Within HSE06+D3(BJ), VSn2Se6 [C2/m] (+3% uniaxial strain along [010], other dimensions held) is found to have a largest on-site spin moment of 1.462 μ_B.

SrMgPF [P4/nmm] was studied in GLLB-SC (remark: doubtful), where its harmonic mean of the directional hole effective masses equals 0.742 mₑ.

intermetallic TiFe₂In [P4/mmm] was studied in r2SCAN (remark: doubtful: it relaxed to a cell whose proportions differ from the given one's by over 8%), where its V/N equals 15.2 Å³ per atom.

Ti2CuAl4 [R-3m] (on the lattice of Pt2CuAl4) was studied in r2SCAN, where its near-Fermi-level density of states (DOS, window half-width ≈ 0.2 eV) equals 0.491 states/eV per atom.

Mn₂₃B₂C₄ [Imm2] was studied in PBE, where its length of lattice vector a equals 7.352 Å, its b-axis lattice constant equals 10.44 Å and its length of lattice vector c equals 7.354 Å.

manganese sulfide (MnS) [P6₃mc] was studied in HSE06 (remark: not the ground state), where its computed Eg equals 2.23 eV.

Within PET-MAD-S 1.6 (machine-learned potential), lead tin sulfide (Pb₅Sn₂S₇) [C2/m] (at 2 GPa) is found to have a V/N of 25.4 Å³ per atom.

Ta₂Pt₂S₆TeSe [Cm] was studied in PBEsol, where its ΔHf equals -0.62 eV atom⁻¹.

Ba₂SiO₄ [P2₁/m] ((100) biaxial strain, ε∥ = -3.6%, ε⊥ = 0) was studied in r2SCAN (remark: doubtful: two programs disagree under PBEsol), where its E_strain equals 22.47 meV per atom.

intermetallic Sc₂FeGa₄Sn₂ [I4/mmm] was studied in HSE06, where its V/N equals 18.9 Å³ per atom.

magnesium yttrium telluride (MgY₂Te₄) [R3̄m] was studied in optB88-vdW, where its ΔHf equals -1.32 eV atom⁻¹.

Cs2LiYI6 [Fm-3m] (+2% uniaxial strain along [110]) was studied in HSE06, where its computed smallest direct gap equals 4.046 eV, its E_strain equals 0.854 meV per atom and its stress along the uniaxial loading direction (positive for tension) equals 0.320 GPa.

lithium barium bismuth oxide (LiBa₄Bi₃O₁₂) [Im3̄m] was studied in HSE06 (remark: doubtful: two programs disagree under PBEsol), where its computed Eg equals 2.06 eV.

Within optB88-vdW, α-PbO [P4/nmm] is found to have a computed smallest direct gap of 2.098 eV. Measurements on it find a smallest direct gap of 2.84 eV (300 K, optical absorption).

Within PBEsol, AlGaSSe2 [Cc] is found to have a computed Eg of 1.59 eV.

Within LC-ωPBE, 10H-ZnS [P63mc] is found to have a computed Eg of 8.21 eV. When ZnS (β, F-43m) is measured, the band gap is 3.54 eV (300 K).

Within rev-vdW-DF2, AuH4WNTe4 [I-4] is found to have a V/N of 21.1 Å³ per atom.

intermetallic MgAu₅ [P6̄2m] was studied in PBEsol, where its near-Fermi-level density of states (DOS, window half-width ≈ 0.2 eV) equals 0.271 states/eV per atom.

C₇H₉NO₆S [P1̄] (at 1.5 GPa) was studied in r²SCAN+D3(BJ), where its longest center-to-vertex distance in the S coordination polyhedron equals 1.569 Å and its relative volume change equals -6.110 %.

intermetallic NbCo₃Ni₂ [P4/mmm] was studied in MACE-MPA-0 (machine-learned potential), where its C44 equals 131.9 GPa, its Poisson's ratio νH in the Hill approximation equals 0.324, its longitudinal wave velocity of the polycrystalline aggregate equals 5.938 km s⁻¹, its polycrystalline transverse sound velocity equals 3.032 km s⁻¹ and its θD from elastic constants equals 439.3 K.

Within SCAN, YSe [F-43m] is found to have a V/N of 32.2 Å³ per atom. Experimentally, YSe (Fm-3m) has a volume of 23.76 Å³/atom (diffraction).

Within r2SCAN, lithium aluminum selenide (LiAlSe₂) [R3m] is found to have a me* of 0.21 mₑ.

Within HSE06, MgHg4SeTe4 [Imm2] is found to have a V/N of 33.5 Å³ per atom.

Within HSE06@PBE, K₃SiF₇ [P4/mbm] is found to have a computed smallest direct gap of 8.552 eV.